DFT results

PBE+D3 run on trigonal Cd2 Hg2 S3 Te1 (space group P3m1, no. 156) finished: bulk elastic modulus = 50 GPa
PBEsol run on cubic Al1 O4 Ti2 (space group Fd-3m, no. 227) finished: V/N = 10.1 Å³/atom
SCAN run on Fe4PtNi2 (space group R-3m) (remark: doubtful: it includes the strain energy of another functional's geometry) finished: formation enthalpy = -0.14 eV per atom
PBE+U run on tetragonal Co1 O7 Ru1 Sr3 (space group I4mm, no. 107) finished: calculated k-mesh bandgap (can be wider than the actual bandgap, values under 0.1 eV given as 0) = 0.00 eV
PBE run on hexagonal Al1 Cu1 (space group P-6m2, no. 187) finished: wavenumber of the lowest-lying optical phonon at the Brillouin zone centre (negative if imaginary) = 171.1 1/cm
PBE run on orthorhombic As1 B1 Ga1 Sb1 (space group Pmm2, no. 25) finished: wavenumber of the lowest-lying optical phonon at the Brillouin zone centre (negative if imaginary) = 69.69 1/cm
LDA run on tetragonal Ba1 P2 Zn2 (space group I4/mmm, no. 139) (remark: doubtful) finished: density of electronic states g(E) within roughly 0.2 eV on either side of the Fermi level = 0.049 states/eV per atom
rVV10 run on Hf1 O1 Se1, atomically thin sheet finished: calculated min. direct gap = 1.779 eV
PBEsol run on orthorhombic Hf1 Si4 Ti3 (space group Pmmm, no. 47), -0.75% uniaxial deformation along [001] finished: longest Si–neighbour distance in the first coordination sphere = 2.898 Å, average Poisson strain = 0.294 %
PBEsol run on LiZrAu2 (space group Fm-3m), at 2 GPa finished: V/N = 17.1 Å³/atom
PBE run on cubic Au2 K1 Rb1 (space group Fm-3m, no. 225), -0.8% (001) biaxial strain finished: density = 6.252 g/cm3, mean nearest-neighbour (NN) spacing = 3.550 Å, min. K–1NN distance = 3.550 Å, longest K–neighbour distance in the first coordination sphere = 3.550 Å, lattice strain perpendicular to the (001) planes = 0.571 %
PBE run on HgMg3S3Se (space group P3m1) finished: calculated band-gap energy = 1.22 eV
PET-MAD-S 1.6 (machine-learned potential) run on rhombohedral C2 Hf1 Si1 (space group R3m, no. 160) finished: V/N = 13.1 Å³/atom
PBEsol run on monoclinic ZrO2 (space group P21/c), +2% biaxial strain in the (001) plane, other dimensions held finished: calculated band-gap energy = 3.55 eV [experiment: unstrained ZrO2 (P21/c): band gap = 5.5 eV]
PBEsol run on tetragonal F2 Hf1 N2 Zr1 (space group P-4m2, no. 115), +3% uniaxial deformation along [110] finished: calculated band-gap energy = 3.16 eV
PET-OMat-S (machine-learned potential) run on CaCl2-type PtO2, +2.4% (001) biaxial strain (remark: without LO-TO splitting) finished: highest-frequency Γ mode without LO–TO splitting = 632 1/cm [experiment: unstrained PtO2 (α, P-3m1): highest zone-centre phonon = 560 cm⁻¹ (Eg, highest of Raman-active modes only, Raman scattering)]
LAK run on monoclinic Al1 Ga2 N3 (space group C2/c, no. 15), at the lattice parameters of Sc2AlN3 finished: calculated min. direct gap = 1.427 eV [experiment: Al1 Ga2 N3 (alloy, P63mc): band gap = 4.09 eV (film, photoluminescence peak)]
PBE+D3(BJ) run on hexagonal S2 Sn1 Te2 W1 (space group P-6m2, no. 187), under 6 GPa finished: unit cell dimension a = 3.135 Å, cell parameter along the c axis = 14.64 Å, density = 8.287 g/cm3, mean nearest-neighbour (NN) spacing = 2.767 Å, ⟨d_NN⟩ (Sn site, 6-fold coordination) = 3.135 Å
LDA run on hexagonal Re1 S1 Se1 (space group P6_3mc, no. 186) finished: density of electronic states g(E) within roughly 0.2 eV on either side of the Fermi level = 0.717 states/eV per atom
PBEsol run on bcc Mo finished: density = 10.36 g/cm3, mean nearest-neighbour (NN) spacing = 2.713 Å, unit cell dimension a = 3.133 Å, ⟨d_NN⟩ (Mo site, 8-fold coordination) = 2.713 Å [experiment: density = 10.24 g/cm³ (bcc, 293 K), a = 3.147 Å (bcc, 293 K)]
PBEsol run on L11 CoPt (space group R-3m, no. 166) finished: bulk elastic modulus = 256 GPa
PBEsol run on kesterite-type Cu2NiSnSe4, +0.5% (110) biaxial strain finished: calculated band-gap energy = 0.00 eV [experiment: unstrained Cu2NiSnSe4 (I-4): band gap = 1.1 eV (powder, diffuse reflectance)]
PET-OMAD-S (machine-learned potential) run on trigonal C4 Si3 Ta1 (space group P3m1, no. 156) finished: Voigt–Reuss–Hill shear modulus = 122.9 GPa, modulus of elasticity (Hill average) = 308.5 GPa, stiffness matrix element C11 = 414.4 GPa, stiffness matrix element C12 = 102.5 GPa, stiffness matrix element C13 = 96.07 GPa, stiffness matrix element C33 = 472.1 GPa
PBEsol run on tetragonal Ga3 Ta1 (space group I4/mmm, no. 139) finished: density = 10.52 g/cm3, mean nearest-neighbour (NN) spacing = 2.671 Å, unit cell dimension a = 3.777 Å, cell parameter along the c axis = 8.636 Å, ⟨d_NN⟩ (Ga site, 12-fold coordination) = 2.802 Å [experiment: a = 3.79, c = 8.94 Å (diffraction)]
MACE-MPA-0 (machine-learned potential) run on TiInN2 (space group C2/m), -0.5% uniaxial strain along [010] finished: V/N = 11.4 Å³/atom
PBE run on monoclinic As3 Ga1 In3 N1 (space group Pm, no. 6) finished: ⟨d_NN⟩ (N site, 4-fold coordination) = 2.272 Å
r2SCAN run on Cu3Au-type HfRh3, -3.6% (001) biaxial strain finished: density of electronic states g(E) within roughly 0.2 eV on either side of the Fermi level = 0.833 states/eV per atom, average v_F = 4.622 10⁵ m/s, E_strain = 48.59 meV/atom, average of the two in-plane principal stresses (tension taken as positive) = -15.04 GPa
MACE-MPA-0 (machine-learned potential) run on K2BiNbO6 (space group Fm-3m) finished: V/N = 14.4 Å³/atom
WC run on beta-LiAl (space group Fd-3m, no. 227) finished: wavenumber of the lowest-lying optical phonon at the Brillouin zone centre (negative if imaginary) = 279.9 1/cm
PBEsol run on triclinic Ge1 Li4 O4 (space group P-1, no. 2) finished: longest Ge–neighbour distance in the first coordination sphere = 1.788 Å
MACE-MPA-0 (machine-learned potential) run on cubic Si7 Sn1 (space group P-43m, no. 215), +1% (001) biaxial strain finished: V/N = 22.4 Å³/atom
rVV10 run on trigonal S1 Sn1 Te1 (space group P3m1, no. 156) finished: formation enthalpy = -0.22 eV per atom